cubic diamond (carbon), +2.4% uniaxial strain along [111], other dimensions held
functional: DFT-r2SCAN
calculated band gap E_g: 4.28 eV
experiment: unstrained C (diamond, Fd-3m): band gap 5.5 eV (300 K)

Cd3MgSTe3 (space group P3m1)
functional: DFT-r2SCAN
calculated band gap E_g: 1.00 eV

GaAl2P2As (space group P3m1), -1% uniaxial strain along [11-20]
functional: DFT-PBEsol
calculated band gap E_g: 1.16 eV

GdNSn (space group P4/nmm)
functional: DFT-HSE06
calculated band gap E_g: 0.00 eV

AgC2N3 (space group Pnma), -1% uniaxial strain along [001]
functional: GW (G0W0@PBE)
calculated band gap E_g: 5.47 eV

Pt3Rh (space group P-6m2)
functional: DFT (LDA)
calculated band gap E_g: 0.00 eV

K2CdThTe4 (space group P2/m)
functional: DFT-HSE06
calculated band gap E_g: 1.56 eV

beta-Ga2O3 (space group C2/m), +1% biaxial strain in the (001) plane
functional: DFT-HSE06
calculated band gap E_g: 4.06 eV
experiment: unstrained Ga2O3 (C2/m): band gap 4.9 eV (direct)

Be2Cd6Se5Te3 (space group P3m1)
functional: DFT-HSE06
calculated band gap E_g: 0.94 eV

AlGaMgS2SeTe (space group P1)
functional: HSE12
calculated band gap E_g: 3.28 eV

CCu2Sc2 (space group R-3m), on the lattice of Sc2Ag2C
functional: DFT-HSE06
calculated band gap E_g: 0.00 eV

CdSb2 (space group Pna21)
functional: DFT-r2SCAN
calculated band gap E_g: 0.89 eV

AgCNS (space group C2/c), at 8 GPa
functional: MN15
calculated band gap E_g: 4.56 eV
experiment: AgCNS (C2/c): band gap 3.4 eV (powder, nanostructure, diffuse reflectance)

YSc3O8 (space group Cm)
functional: DFT-PBEsol
calculated band gap E_g: 3.46 eV

W2TiMoTe8 (space group P-6m2), +0.75% uniaxial strain along [11-20]
functional: r2SCAN+rVV10
calculated band gap E_g: 0.00 eV

elpasolite cesium sodium yttrium chloride
functional: GLLB-SC
calculated band gap E_g: 8.80 eV

GaPbS (space group R-3m)
functional: rev-vdW-DF2
calculated band gap E_g: 0.00 eV

CoPtZnZr (space group F-43m), on the lattice of ZrCoNiZn
functional: DFT-HSE06
calculated band gap E_g: 0.00 eV

Mg6AgSn (space group P4/mmm)
functional: optB88-vdW
calculated band gap E_g: 0.00 eV

GdPb3 (space group R-3m)
functional: HISS
calculated band gap E_g: 0.00 eV

Br4Cs2I2Th (space group C2/m)
functional: LC-ωPBE
calculated band gap E_g: 9.79 eV

Au3Cu (space group I4/mmm), +2.4% biaxial strain in the (100) plane, other dimensions held
functional: r2SCAN+D4
calculated band gap E_g: 0.00 eV
experiment: unstrained Au3Cu (ordered L1_2, Pm-3m): band gap 0 eV (metallic, no gap)

orthorhombic SiS2 (space group Ibam), +3% uniaxial strain along [100]
functional: DD-RSH-CAM
calculated band gap E_g: 5.20 eV

NiSiW2 (space group P4/mmm)
functional: DFT-HSE06
calculated band gap E_g: 0.00 eV